1. BaSrTi2O6 [Imm2], +1.2% equibiaxial strain in (010): rigid-ion Morse (force field) (remark: doubtful) volume 12.6 Å³ per atom
2. Pb2HfZrO6 [P4/mmm], under 8 GPa: PET-OMat-S (machine-learned potential) volume 13.9 Å³ per atom
3. Ru4Ge3Si [R3]: SCAN volume 13.8 Å³ per atom
4. S [P3121]: PBE+D3(BJ) volume 23.8 Å³ per atom; vs expt.: S (Fddd): volume 25.78 Å³/atom (diffraction)
5. alpha-Ge: DFT-r2SCAN volume 22.9 Å³ per atom; vs expt.: volume 22.64 Å³/atom (298 K, diffraction)
6. Rh2CdSn [Fm-3m], under 2.5 GPa: DFT-PBEsol volume 15.9 Å³ per atom
7. Ag2Li3F5 [I4/mmm], under 1.5 GPa: DFT (LDA) volume 9.8 Å³ per atom
8. Zn2STe [P3m1]: DFT-PBEsol volume 23.5 Å³ per atom
9. MgZn5O6 [Cm], +2.4% uniaxial strain along [100]: rigid-ion Morse (force field) volume 11.7 Å³ per atom
10. HfRhGe [P-62m]: DFT (LDA) volume 15.8 Å³ per atom
11. WGeSi [I4mm], +1.5% equibiaxial strain in (001): SevenNet-l3i5 (machine-learned potential) volume 14.9 Å³ per atom
12. OsSnO [Pmn21]: DFT-PBEsol volume 15.6 Å³ per atom
13. Pt3Pd [Cmmm], under uniaxial strain of +0.5% in the [100] direction: EAM (force field) volume 14.9 Å³ per atom
14. ZrMoCS [P3m1], P3m1 chemical order, 50% hetero-pairs: PET-MAD-S 1.6 (machine-learned potential) volume 14.2 Å³ per atom
15. Hf3TiO8 [Amm2]: MACE-MPA-0 (machine-learned potential) volume 11.0 Å³ per atom
16. rutile (TiO2), +1.2% equibiaxial strain in (110): DFT-PBE volume 10.9 Å³ per atom; vs expt.: unstrained TiO2 (P42/mnm): volume 10.38 Å³/atom (diffraction)
17. rock-salt MgTe: r2SCAN+D3(BJ)+SOC volume 25.8 Å³ per atom; vs expt.: MgTe (P63mc): volume 32.42 Å³/atom (diffraction)
18. RuSi2 [Fm-3m]: DFT-PBE volume 15.2 Å³ per atom
19. MoSnSi [P3212]: DFT-PBEsol volume 16.2 Å³ per atom
20. Ta4WN4Cl4 [P3m1], under 6 GPa: vdW-DF-cx volume 15.0 Å³ per atom
21. HfZr2NbO8 [P-4m2], under uniaxial strain of +2% in the [100] direction: MACE-MPA-0 (machine-learned potential) volume 11.5 Å³ per atom
22. Ni4Hg3Sn3 [P2/m], -0.75% equibiaxial strain in (001): DFT (LDA) volume 16.8 Å³ per atom
23. β-NiAl, under 5 GPa: EAM (force field) volume 11.0 Å³ per atom; vs expt.: NiAl (Pm-3m) at ambient pressure: volume 11.96 Å³/atom (diffraction)
24. NaSb [P4/mmm]: DFT-PBEsol volume 25.6 Å³ per atom; vs expt.: NaSb (P21/c): volume 29.80 Å³/atom (diffraction)
25. Ta3VSe10 [Cm]: MACE-MPA-0 (machine-learned potential) (remark: doubtful: it relaxed to a cell whose proportions differ from the given one's by over 8%) volume 30.5 Å³ per atom
26. YGaN2 [R-3m]: WC volume 11.8 Å³ per atom
27. Sc3TaO7 [C2221], -0.8% equibiaxial strain in (010): DFT-PBEsol volume 11.4 Å³ per atom
28. 6H-SiC [P63mc], started as P63mc (form 1): DFT (LDA) volume 10.1 Å³ per atom; vs expt.: volume 10.36 Å³/atom (6-layer polytype, diffraction)
29. SrCo3O4 [Pm-3m]: PET-OMat-S (machine-learned potential) volume 12.1 Å³ per atom
30. HfZrAlN3 [P3m1]: DFT-PBEsol volume 10.6 Å³ per atom
31. Zr2GeO3 [P-6m2]: MACE-MPA-0 (machine-learned potential) (remark: doubtful: it relaxed to a cell whose proportions differ from the given one's by over 8%) volume 16.0 Å³ per atom
32. InGa3N4 [P3m1], under uniaxial strain of -2% in the [0001] direction: DFT-PBEsol volume 12.2 Å³ per atom